1. MgHgPbSiP4 (I-4, #82): r2SCAN meta-GGA mh* (harmonic average over directions) 0.273 m₀, polycrystalline shear modulus in the Voigt-Reuss-Hill approximation 31.66 GPa, isotropic Young's modulus in the Voigt–Reuss–Hill (VRH) scheme 81.93 GPa, elastic stiffness coefficient c11 93.03 GPa, elastic stiffness coefficient c12 51.12 GPa, elastic stiffness coefficient c13 53.34 GPa
2. Sc4BiTeSe2 (I-4m2, #119): PET-OMat-S (machine-learned potential) volume per atom 23.7 A^3/atom
3. CaZnPH (R-3m, #166): PET-OMAD-S (machine-learned potential) B0 63 GPa
4. (001) AgInSn3 surface (C2/m, #12), 11.6 Å film: r2SCAN meta-GGA mean density of states in a window of roughly ±0.2 eV centred on EF 0.376 states/eV per atom
5. Ru2CoNi (R-3m, #166): DFT (PBEsol) (remark: without LO-TO splitting) highest Γ-point phonon frequency 260 1/cm
6. Ca4Sn2N (I4_1/amd, #141): DFT (PBEsol) volume per atom 23.9 A^3/atom
7. Y8FeGa2 (C2/m): MACE-MPA-0 (machine-learned potential) heat of formation -0.20 eV per atom
8. RhPd2Cu9 (P4/mmm, #123), neutral Rh vacancy (VRh), 48-atom cell: vdW-DF2 mean density of states in a window of roughly ±0.4 eV centred on EF 0.485 states/eV per atom
9. SrCu3, (11-20) thin film, about 10 Å thick, with Au for the outermost Cu: DFT (PBEsol) workfunction 3.51 eV
10. cubic BaFeO3, Se incorporated on the O sublattice (SeO), 8.33% Se: HSE06 hybrid DFT mean density of states in a window of roughly ±0.4 eV centred on EF 0.114 states/eV per atom, spin polarization near EF -30.22 %, total magnetic moment per cell 17 μ_B, largest atomic spin magnetic moment 3.769 μ_B
11. In4P2AsSb (Pm, #6), neutral P vacancy (VP) (site 4 of 4), 32-atom cell, from the pure elements: BEEF-vdW (remark: doubtful: it includes the strain energy of another functional's geometry) formation energy 1.72 eV
12. (001) FeCo3Ge surface (Cmcm, #63), 5.9 Å film: optB88-vdW mean density of states in a window of roughly ±0.2 eV centred on EF 1.065 states/eV per atom, spin polarization near EF -52.51 %, largest atomic spin magnetic moment 2.902 μ_B
13. (110) Rh2Sn surface (Pnma, #62), 6.7 Å film: r2SCAN meta-GGA mean nearest-neighbour distance 2.638 angstrom, slab thickness between the outermost nuclei 5.496 angstrom, separation of the closest pair of atoms 2.583 angstrom
14. Hf3S4Se2 (P31m, #157), 2D form, 2 layers: HSEsol (remark: doubtful) EA 4.93 eV
15. YRhZn (P31m, #157), neutral antisite Y on the Zn sublattice (YZn), 27-atom cell: r2SCAN meta-GGA mean density of states in a window of roughly ±0.4 eV centred on EF 0.517 states/eV per atom
16. rutile vanadium dioxide, Si incorporated on the O sublattice (Si_O), 1 in 16: r2SCAN meta-GGA mean density of states in a window of roughly ±0.4 eV centred on EF 0.361 states/eV per atom, spin polarization near EF 99.54 %, total magnetic moment per cell 12 μ_B, largest atomic spin magnetic moment 1.536 μ_B
17. MgZn2Cd2HgTe6 (Cm, #8): PET-OMat-S+D3(BJ) (machine-learned potential) heat of formation -0.38 eV per atom
18. La2PdSi3 (P6/mmm, #191), neutral La self-interstitial (La_i), 24-atom cell, from the pure elements: optB88-vdW (remark: doubtful: it includes the strain energy of another functional's geometry) formation energy 3.98 eV
19. LaAt3 (Cmcm, #63), 2D form, 1 layer: rVV10 cleaving energy 0.32 J/m^2
20. CdAs2 (I4122), Ni substituting for Cd, 1 in 8: DD-RSH-CAM computed largest energy gap near the Fermi level 0.840 eV, computed E_LUMO − E_HOMO 0.840 eV [lab value: undoped CdAs2 (I4122): band gap = 0.99 eV (300 K, optical absorption)]
21. A15 Cr3Ge, Cu incorporated on the Ge sublattice (CuGe), 1 in 8: DFT-LDA mean density of states in a window of roughly ±0.4 eV centred on EF 0.732 states/eV per atom
22. Fe6BSiGe (P-6, #174): HSE06 hybrid DFT magnetic moment per atom 1.60 μB per atom
23. (110) ordered Hf0.4Zr0.6N surface (I4/mmm, #139), 9.1 Å film: DFT (PBEsol) workfunction 2.18 eV
24. 2H-MoTe2 (P63/mmc), Ge substituting for Mo, 1 in 8: HSE06 hybrid DFT (remark: doubtful: the moment doesn't fit the electron count, so bands are partly filled on this k-mesh) computed E_LUMO − E_HOMO 0.000 eV, total magnetic moment per cell 1 μ_B, largest atomic spin magnetic moment 0.408 μ_B